PW91 run on TaW [No. 65] (remark: doubtful: it includes the strain energy of another functional's geometry) finished: formation energy from the elements = -0.06 eV/atom
WC run on AgBiK2 [No. 63] (remark: doubtful: it includes the strain energy of another functional's geometry) finished: formation energy from the elements = -0.31 eV/atom
DFT-PBEsol run on InGaS2 [Pmn21] finished: formation energy from the elements = -0.57 eV/atom
PET-OMAD-S+D3(BJ) (machine-learned potential) run on AsSb3Sc4Se8Te4 [No. 160] finished: formation energy from the elements = -0.79 eV/atom
r²SCAN+rVV10 run on Bi2O2Se [No. 139] (remark: doubtful: it includes the strain energy of another functional's geometry) finished: formation energy from the elements = -1.13 eV/atom [measured: formation enthalpy = -438 kJ/mol (give or take 0.035, at 298 K, from decomposition pressures)]
DFT-PBE run on GaInO3 [No. 8] finished: formation energy from the elements = -1.62 eV/atom
MS2 run on monoclinic CoGe (remark: doubtful: it includes the strain energy of another functional's geometry) finished: formation energy from the elements = -0.26 eV/atom
DFT-r2SCAN run on Mg3Cd2Zn3S8 [Cmm2] finished: formation energy from the elements = -1.18 eV/atom
DFT-PBEsol run on AlAs2Ga3In2Sb4 [No. 8] finished: formation energy from the elements = -0.11 eV/atom
DFT-r2SCAN run on Sc3Al2N5 [C2/m] finished: formation energy from the elements = -1.82 eV/atom
DFT-PBEsol run on O3PbSe [No. 11] finished: formation energy from the elements = -1.10 eV/atom [measured: formation enthalpy = -537.6 kJ/mol, or -1.114 eV/atom (monoclinic, 298 K)]
DFT-PBEsol run on Sc3Zr3FeTe2 [Amm2] (remark: doubtful: it includes the strain energy of another functional's geometry) finished: formation energy from the elements = -0.63 eV/atom
SevenNet-l3i5 (machine-learned potential) run on D022 Al3Ti [No. 139] finished: formation energy from the elements = -0.43 eV/atom [measured: formation enthalpy = -34 kcal/mol]
PET-MAD-S 1.6 (machine-learned potential) run on In3Ga3Sb5As [Cm] finished: formation energy from the elements = -0.25 eV/atom
SevenNet-0 (machine-learned potential) run on GeS6Sb4SnTe2 [No. 8] (remark: doubtful: it includes the strain energy of another functional's geometry) finished: formation energy from the elements = -0.21 eV/atom
DFT-PBE run on Ti2Mo2CN [Imm2] finished: formation energy from the elements = -0.63 eV/atom
DFT-r2SCAN run on Ag2Se [P212121] (remark: doubtful: it includes the strain energy of another functional's geometry) finished: formation energy from the elements = -0.13 eV/atom [measured: formation enthalpy = -9 kcal/mol, or -0.13 eV/atom (298 K)]
DFT-r2SCAN run on Ge7Si5 [No. 8] finished: formation energy from the elements = 0.03 eV/atom
AM05 run on Mg3Se5TeZn3 [No. 157] finished: formation energy from the elements = -0.84 eV/atom
DFT-PBE run on Ba2CaMoO6 [No. 225] (remark: doubtful: it includes the strain energy of another functional's geometry) finished: formation energy from the elements = -2.73 eV/atom
MACE-MPA-0 (machine-learned potential) run on SnSi4C5 [R3m] finished: formation energy from the elements = 0.01 eV/atom
DFT-PBEsol run on rutile HfO2 finished: formation energy from the elements = -3.63 eV/atom [measured: HfO2 (monoclinic, P21/c): formation enthalpy = -1144.7 kJ/mol (298 K)]
DFT (LDA) run on Al2AsGa2N2P [No. 3] finished: formation energy from the elements = -0.57 eV/atom
DFT (LDA) run on Pt4SSe5Te2, 2D form (remark: doubtful: it includes the strain energy of another functional's geometry) finished: formation energy from the elements = -0.34 eV/atom
rev-vdW-DF2 run on PtSSe [No. 156] finished: formation energy from the elements = -0.42 eV/atom
DFT-PBE run on L11 CuPt [No. 166] finished: formation energy from the elements = -0.16 eV/atom
DFT (LDA) run on B1 CHf finished: formation energy from the elements = -1.03 eV/atom [measured: formation enthalpy = -230.3 kJ/mol (B1, 298 K)]
DFT-PBEsol run on C3Hf4N3Nb2 [No. 6] finished: formation energy from the elements = -1.40 eV/atom
MACE-MPA-0 (machine-learned potential) run on ordered Si0.5Ge0.5O2 [No. 65] finished: formation energy from the elements = -2.27 eV/atom
DFT (LDA) run on AgGa4 [No. 68] (remark: doubtful: it includes the strain energy of another functional's geometry) finished: formation energy from the elements = 0.04 eV/atom
PET-MAD-S 1.6 (machine-learned potential) run on NbS4W [No. 8] (remark: doubtful: it includes the strain energy of another functional's geometry) finished: formation energy from the elements = -1.08 eV/atom
r²SCAN+rVV10 run on Zr6VTe2 [P-62m] (remark: doubtful: it includes the strain energy of another functional's geometry) finished: formation energy from the elements = -0.51 eV/atom